Task: estimate the HSE06+D3(BJ) result for InPS3 in No. 12.
Answer: computed bandgap energy 1.0 eV

Task: estimate the r2SCAN result for Y2ZrN3 in No. 139.
Answer: heat of formation -2.0 eV per atom

As measured, KNbO3 (P4mm) has a volume of 12.98 Å³/atom (diffraction).
Task: estimate the r2SCAN result for KNbO3 in P4mm.
Answer: volume 13 Å^3/atom

Task: estimate the DD-RSH-CAM result for CdPbF6 in No. 148.
Answer: computed minimum direct band gap 7.539 eV

When GeS2 (I-42d) is measured, the volume is 22.88 Å³/atom (diffraction).
Task: estimate the LDA result for tetragonal GeS2 in No. 122.
Answer: volume 22 Å^3/atom

Q: What does AM05 give for Sr2CdO3 in No. 44 ((001) in-plane biaxial strain of +2.4%, no out-of-plane cell relaxation)?
A: The energy difference ΔE with respect to the unstrained lattice is 12.33 meV atom⁻¹ and the ⟨σ_∥⟩ (tension positive) is 4.812 GPa.

Q: What does PBEsol give for TaAlCu4 in No. 216?
A: The heat of formation is 0.0 eV per atom.

As measured, Cs2LiYBr6 (Fm-3m) has a band gap of 5.7 eV.
Task: estimate the GW (G0W0 from r2SCAN) result for elpasolite Cs2LiYBr6.
Answer: computed minimum direct band gap 6.845 eV

Q: What does PBEsol give for Ru3LiSi2 in P4/mmm?
A: The average DOS within approximately ±0.2 eV of the Fermi level is 0.702 states/eV per atom, the G_Hill is 92.94 GPa, the Young's modulus (Voigt–Reuss–Hill average) is 236.7 GPa, the elastic stiffness coefficient c11 is 351.9 GPa, the elastic stiffness coefficient c12 is 155.0 GPa and the elastic stiffness coefficient c13 is 97.87 GPa.

Task: estimate the PBEsol result for Rh2NiZn4 in No. 139.
Answer: heat of formation -0.3 eV per atom

Q: What does PBEsol give for BaSrY4O8 in No. 216?
A: The static relative permittivity is 15.

Q: What does PBEsol give for SrHfPt in P4/nmm?
A: The incompressibility is 61 GPa.